Simulation summary

At the r2SCAN level, the (110) surface of MnAuCuAl (F-43m) (6.5 Å film) shows a density of states within about 0.2 eV of the Fermi energy of 0.380 states/eV per atom and a largest on-site spin moment of 4.171 μB. According to PBEsol, Nb substituting for Sc (next to 10 In and 2 Sc) in Sc3In7 (P-1) (1 in 9) has an energy of substitution of 1.32 eV. At the PET-OMat-S (machine-learned potential) level, Li at the Ti position (LiTi) in hexagonal AlTi2N (P63/mmc) (1/16 substitution) shows an energy of substitution of 1.87 eV. At the vdW-DF2 level, trigonal ordered CsYS1.5Te0.5 (P3m1) (remark: doubtful: it includes the strain energy of another functional's geometry) shows a formation enthalpy of -1.92 eV/atom. At the r2SCAN level, a (110)-oriented tetragonal CuRh4Zr5 surface (P4/mmm) (thickness t = 7.0 Å) shows a surface energy σ of 1.56 J/m². According to PET-OMat-S (machine-learned potential), a (11-20)-oriented hexagonal AlZnHf4N2 surface (P-6m2) (thickness t = 6.4 Å) has a surface energy σ of 1.75 J/m². At the PBEsol level, a (001)-oriented film of Cu3NiPt2 (film thickness ~11 Å, plane indexed on the ordered lattice, Ru replacing the outermost Cu atoms) shows a vacuum work function of 5.43 eV. According to r2SCAN+rVV10, a (100)-oriented tetragonal Pt7MnSi2 surface (I4/mmm) (thickness t = 5.9 Å) (remark: not the ground state; doubtful: it includes the strain energy of another functional's geometry) has a surface energy σ of 2.25 J/m². At the r2SCAN level, a neutral Nb antisite on the Zr site (NbZr) in tetragonal NbZr2Si2 (P4/mbm) (30 atoms per supercell, pure elements as reference) shows a formation energy E_f of 0.52 eV. According to r2SCAN, the (010) surface of alpha-HGaO2 (Pnma) (5.9 Å film) has a surface energy σ of 1.20 J/m². At the r2SCAN level, a (100)-oriented monoclinic AlLa2Si surface (P21/m) (thickness t = 11.7 Å) shows a surface energy σ of 1.13 J/m². According to r2SCAN, rhombohedral polonium (R-3m) (remark: doubtful) has an atomic volume of 37.1 Å^3/atom. Experiment gives it a volume of 36.61 Å³/atom (diffraction). According to vdW-DF3-opt2, a (010)-oriented monoclinic Bi2In2Ba2P surface (C2/m) (thickness t = 10.8 Å) (remark: doubtful) has a density of states within about 0.2 eV of the Fermi energy of 0.305 states/eV per atom. According to HSE06, trigonal In3AgAu2Ca3 (P31m) has a density of states within about 0.4 eV of the Fermi energy of 0.424 states/eV per atom. At the HSE06 level, orthorhombic Ti5Ge (Cmmm) shows a density of states within about 0.4 eV of the Fermi energy of 0.725 states/eV per atom. At the PBEsol level, Mg substituting for Al (site 1 of 2) in D022 TaAl3 (I4/mmm) (1 in 27) shows an energy of substitution of 0.81 eV.